Compound  Symmetry  System  experiment  Theory  Remark  Calculated band gap [eV]
TaWS2Se2  P3m1  +3% biaxial strain in the (0001) plane  -  r2SCAN+D3(BJ)  -  0.00
CrRu2Ga  #225  cell parameters taken from CrMn2Ga  -  r2SCAN  doubtful  0.00
Pt2Pd2Zn  C2/m  -  -  vdW-DF2  -  0.00
GaAl4As4Sb  #44  cell parameters taken from InAl4As4Sb  -  HSE12  -  1.93
LaRuP  #129  -  -  HSE06  -  0.00
half-Heusler MgCuSb  #216  -  -  HSE06  -  0.00
TaW2Ru  #6  -  -  MS-B86bl  -  0.00
SiGeCl4  Pmn21  +2% biaxial strain in the (100) plane  -  HSE06+D3  -  2.93
Sn3HfO8  C2/m  -  -  HSE03+SOC  -  3.52
ordered GaTe0.75Se0.25  #6  under +3% shear between [100] and [010]  -  HSE06+D3(BJ)  -  0.69
GaAl5N3As3  #156  -  -  rMGGAC  -  0.00
CdSnCl6  #148  -  -  HSE06  -  3.23
Ti6SeO5  #189  -2% biaxial strain parallel to (10-10)  -  r2SCAN+rVV10  -  0.00
ordered Ga0.75Al0.25N  #160  -0.8% uniaxial strain parallel to [11-20]  Ga0.75Al0.25N (alloy, P63mc): band gap = 3.95 eV (film, 106 nm, 300 K, spectroscopic ellipsometry)  rev-vdW-DF2  -  2.07
V6WSi  #200  -  -  LDA (VWN)  -  0.00
AlZr6Sn  P-6m2  -  -  HSE06  -  0.00